First-principles data

Within DFT-LDA, galena (PbS) (space group Fm-3m, cubic) (-1% biaxial strain in the (001) plane) (remark: without LO-TO splitting) is found to have a highest-frequency Γ mode without LO–TO splitting of 80 cm^-1. In the lab, unstrained PbS (Fm-3m) shows a highest zone-centre phonon of 65 cm⁻¹ (at 300 K). FeMnLa2O6 (space group R-3, rhombohedral) was studied in DFT (PBEsol) (remark: not the ground state), where its calculated density equals 6.926 g/cm³, its mean nearest-neighbor separation equals 2.028 Å, its lattice parameter along the a axis equals 5.521 Å, its c equals 13.21 Å and its ⟨d⟩ from the La site to its 3 NNs equals 2.381 Å. SrCsBr3 (space group P1, triclinic) (at 4 GPa) was studied in PBE+D3(BJ), where its theoretical direct band gap equals 4.720 eV. Within HSE06@PBE, Mg2ZnCdO4 (space group P-4m2) is found to have a theoretical band-gap energy of 2.98 eV.